Computed values

According to TPSS, In5GaAs6 (space group Cm) has an average volume per atom of 28.2 Å³/atom.

According to MACE-MPA-0 (machine-learned potential), Zr₃Si₃N₈ (space group C2) has an average volume per atom of 12.2 Å³/atom.

At the PBEsol level, tantalum(V) oxide (space group Pmmn) ((100) in-plane biaxial strain of -1%) shows an average volume per atom of 13.6 Å³/atom. As measured, unstrained Ta2O5 (Pmmm) has a volume of 12.73 Å³/atom (diffraction).

At the PBEsol+U level, ZnCd₂F₂Br₄ (space group Pmmm) shows an average volume per atom of 28.2 Å³/atom.

At the MACE-MPA-0 (machine-learned potential) level, strontium monosilicide (space group Pnma) shows an average volume per atom of 27.6 Å³/atom. In experiments on SrSi (Cmcm), the volume is 27.64 Å³/atom (diffraction).

According to LDA, γ-tin(IV) nitride has an average volume per atom of 12.9 Å³/atom.

According to PBEsol+D3(BJ)-ATM, In₃P₂As (space group P3m1) has an average volume per atom of 25.6 Å³/atom.

At the PBE level, Fe₂PtNiB₂ (space group Fmm2) shows an average volume per atom of 10.0 Å³/atom.

At the revPBE+D3(BJ) level, bismuth telluride chloride (space group P6₃mc) ((0001) in-plane biaxial strain of +2%) shows an average volume per atom of 32.0 Å³/atom.

At the GFN1-xTB (tight binding) level, germanium-IV shows an average volume per atom of 22.6 Å³/atom. Measurements on Ge (Fd-3m) find a volume of 22.63 Å³/atom (diffraction).

According to SevenNet-l3i5 (machine-learned potential), W₂Rh₃Co₃ (space group Amm2) (+3% uniaxial strain parallel to [001]) has an average volume per atom of 13.6 Å³/atom.

According to LDA, TiGe (space group P63/mmc) has an average volume per atom of 20.3 Å³/atom.

At the PBE level, hexagonal ferrous selenide (space group P6₃/mmc) shows an average volume per atom of 16.0 Å³/atom. In experiments on it, the volume is 17.06 Å³/atom (diffraction).

According to GFN1-xTB (tight binding), YGa3O6 (space group R3) has an average volume per atom of 9.9 Å³/atom.

According to SevenNet-l3i5 (machine-learned potential), HfSnO₄ (space group R3̄m) (at p = 5 GPa) has an average volume per atom of 10.9 Å³/atom.

At the PET-OMat-S (machine-learned potential) level, A15 Nb3Pt (space group Pm-3n) (at 4 GPa) shows an average volume per atom of 17.2 Å³/atom. In the lab, Nb3Pt (Pm-3n) at ambient pressure shows a volume of 17.16 Å³/atom (diffraction).

According to PET-OMat-S (machine-learned potential), Si₂GeN₄ (space group P2₁/m) ((100) in-plane biaxial strain of +1.2%) has an average volume per atom of 11.5 Å³/atom.

At the AM05 level, cesium strontium iodide (space group Pm3̄m) shows an average volume per atom of 50.7 Å³/atom.

At the LDA level, ordered Sn₀.₃₇₅Si₀.₆₂₅ (space group Cmm2) (+2% uniaxial strain parallel to [100]) shows an average volume per atom of 24.3 Å³/atom.

According to PBEsol, Fe₄PbSi₃ (space group R3) has an average volume per atom of 12.6 Å³/atom.

According to PBE, Sc₃Ga₂AlN₆ (space group Cm) (at p = 12 GPa) has an average volume per atom of 11.7 Å³/atom.

According to PBE+U, EuDy₂S₄ (space group Pnma) has an average volume per atom of 24.5 Å³/atom.

At the PBE level, InAuO (space group Cmme) shows an average volume per atom of 21.6 Å³/atom.

At the WC level, Ni₃Cu₃Sn₂ (space group R3m) (at p = 3 GPa) shows an average volume per atom of 13.1 Å³/atom.

At the PBE level, LaFePtGa₂ (space group I4̄m2) shows an average volume per atom of 19.2 Å³/atom.

At the bond-order (force field) level, cadmium telluride ((001) in-plane biaxial strain of -2.4%) shows an average volume per atom of 33.4 Å³/atom. Experiment gives unstrained CdTe (F-43m) a volume of 34.01 Å³/atom (diffraction).

According to r²SCAN, cubic barium tin oxide (space group Pm3̄m) (-0.5% uniaxial strain parallel to [001]) has an average volume per atom of 14.1 Å³/atom. In experiments on unstrained BaSnO3 (Pm-3m), the volume is 13.87 Å³/atom (diffraction).

According to PBE, fcc calcium (space group Fm3̄m) (at p = 4 GPa) has an average volume per atom of 35.5 Å³/atom. In experiments on Ca (Fm-3m) at ambient pressure, the volume is 43.93 Å³/atom (298 K, diffraction).

At the MS2 level, cubic lithium sulphide ((001) in-plane biaxial strain of -1%) shows an average volume per atom of 15.0 Å³/atom. In experiments on unstrained Li2S (Fm-3m), the volume is 15.62 Å³/atom (diffraction).

At the PBE level, Sr2TiNbO6 (space group P4/mmm) (+3% biaxial strain in the (001) plane) shows an average volume per atom of 13.4 Å³/atom.

According to PBE, Ti₃CoSi₄ (space group Pm) has an average volume per atom of 14.2 Å³/atom.

According to MACE-MPA-0 (machine-learned potential), rock-salt silver monofluoride (space group Fm3̄m) ((110) in-plane biaxial strain of +1%) has an average volume per atom of 16.0 Å³/atom. In the lab, unstrained AgF (Fm-3m) shows a volume of 14.89 Å³/atom (diffraction).